Computed values

When MnNb2O6 (C2/m) is calculated with CHGNet 0.3.0 (machine-learned potential), the atomic volume is 13 A^3/atom. In the lab, MnNb2O6 (Pbcn) shows a volume of 11.73 Å³/atom (diffraction).
We ran r²SCAN on rhombohedral Ti3Si4C7 (R3m) (ε_biax = +2% in the (10-10) plane) and found that its atomic volume is 12 A^3/atom.
We ran r²SCAN+SOC on Zr3Sn (P63/mmc) and found that its atomic volume is 22 A^3/atom. When Zr3Sn (Pm-3n) is measured, the volume is 22.31 Å³/atom (diffraction).
When tetragonal InGe (P4/mmm) is calculated with HSE06, the atomic volume is 22 A^3/atom.